| Formula | Space group | System | Functional | Remark | Result | experiment |
|---|---|---|---|---|---|---|
| ScIn2GaN4 | Pmm2 | - | r2SCAN | - | ΔHf -0.5 eV per atom | - |
| In3Ga3AlP7 | R3m | - | r2SCAN | - | cell volume per atom 23 A^3/atom | - |
| Zr3IrRhNiAl3 | P-6 | - | LDA | - | mean density of states in a window of roughly ±0.2 eV centred on EF 0.487 states/eV per atom | - |
| Au2AgCu | Immm | - | SevenNet-0 (machine-learned potential) | - | cell volume per atom 17 A^3/atom | - |
| SrAg6F8 | R-3 | - | PBEsol | - | bulk elastic modulus 60 GPa | - |
| W3MoC4 | P-6m2 | - | WC | doubtful: it includes the strain energy of another functional's geometry | ΔHf -0.2 eV per atom | - |
| K2SrCdCl6 | Fm-3m | - | PBEsol | - | electron band mass 0.38 m₀ | - |
| MgZnO2 | Pmmn | under an applied pressure of 12 GPa | M11 | - | calculated min. direct gap 11.84 eV | MgZnO2 (alloy, P63mc): band gap 4.5 eV (film) |
| LiRh2Al | Fm-3m | - | LDA | without LO-TO splitting | highest phonon wavenumber at q = 0 (without LO–TO splitting) 472 cm-1 | - |
| ScTi2PdN | I4/mcm | - | r2SCAN | doubtful | basal-plane resistivity due to electron-phonon scattering at room temperature 69.70 micro-ohm cm; c-axis ρe-ph at room temperature 55.20 micro-ohm cm; EPC constant λ 0.225; conduction-electron mean free path at room temperature 5.679 nm | - |
| ScZrIr2 | P4/mmm | - | r2SCAN+rVV10 | - | cell volume per atom 17 A^3/atom | - |
| TiAg3 | P63/mmc | ε_biax = -1% in the (0001) plane | EAM (force field) | without LO-TO splitting | highest phonon wavenumber at q = 0 (without LO–TO splitting) 231 cm-1 | - |
| KBaP | F-43m | - | r2SCAN | doubtful | directional harmonic mean hole mass ⟨1/mh*⟩⁻¹ 1.333 m₀ | - |
| PtTe5 | P2/m | - | WC | - | mean density of states in a window of roughly ±0.2 eV centred on EF 0.282 states/eV per atom | - |
| FeTeSe | Pmn21 | - | HSE06 | - | calculated min. direct gap 1.534 eV | - |
| Ti2VSi2Ge | Cmmm | - | MACE-MPA-0 (machine-learned potential) | - | frequency of the lowest Γ-point optical mode (negative values denote imaginary frequencies) 18.25 cm-1 | - |
| Ba2AuO2F | R-3m | - | PBEsol | doubtful | directional harmonic mean hole mass ⟨1/mh*⟩⁻¹ 3.707 m₀ | - |
| famatinite-type In3GaAs4 | - | - | PET-OMAD-S (machine-learned potential) | without LO-TO splitting | highest phonon wavenumber at q = 0 (without LO–TO splitting) 237 cm-1 | - |
| SrMgMnPt2 | I-4m2 | - | PBEsol | not the ground state | single-crystal elastic constant C13 75.14 GPa; single-crystal elastic constant C33 151.2 GPa; single-crystal elastic constant C44 36.25 GPa; maximum local spin moment 3.844 μ_B; VRH Poisson's ratio 0.330; polycrystalline longitudinal elastic wave velocity vl 3.788 km s⁻¹ | - |
| Ba3La3YO9 | R3 | - | PBEsol | - | directional harmonic mean hole mass ⟨1/mh*⟩⁻¹ 1.532 m₀; G_VRH 33.37 GPa; isotropic Young's modulus in the Voigt–Reuss–Hill (VRH) scheme 89.99 GPa; single-crystal elastic constant C11 150.3 GPa; single-crystal elastic constant C12 83.79 GPa; single-crystal elastic constant C13 62.33 GPa | - |
| Cs2RuBr6 | Fm-3m | - | LDA | doubtful: it includes the strain energy of another functional's geometry | ΔHf -1.3 eV per atom | - |
| WZ aluminium arsenide | - | - | LDA | - | calculated min. direct gap 1.734 eV | AlAs (F-43m): smallest direct gap 3.02 eV (300 K) |
| Cr2MoVN4 | P3m1 | - | HSEsol+SOC | - | cell volume per atom 8 A^3/atom | - |
| Al6P3AsSb2 | P3m1 | +0.5% uniaxial strain parallel to [0001] | LC-ωPBE | - | calculated VBM–CBM gap 5.2 eV | - |
| L12 trinickel silicide | - | +1% uniaxial strain parallel to [110] | PBEsol | - | cell volume per atom 10 A^3/atom | - |
| Mg3HgS4 | P-43m | - | GAM | - | static k value 10 | - |
| KLiCdSe2 | I-4m2 | - | PET-OMAD-S (machine-learned potential) | - | cell volume per atom 25 A^3/atom | - |
| Sc2NbB6 | P6/mmm | - | r2SCAN | - | intrinsic resistivity at 300 K 9 micro-ohm cm | - |
| LiAgAl2Te4 | I-4 | - | HSE06 | - | calculated min. direct gap 2.720 eV | - |
| InAl2B2N5 | Imm2 | - | optPBE-vdW | - | Debye temperature (elastic) 817.3 K | - |
| AuBr3 (gold tribromide) | P-1 | - | HSE06+D3 | - | cell volume per atom 33 A^3/atom | AuBr3 (P21/c): volume 30.66 Å³/atom (diffraction) |
| Cd2GaBiO6 | R3 | - | HSE06 | - | ΔHf -1.1 eV per atom | - |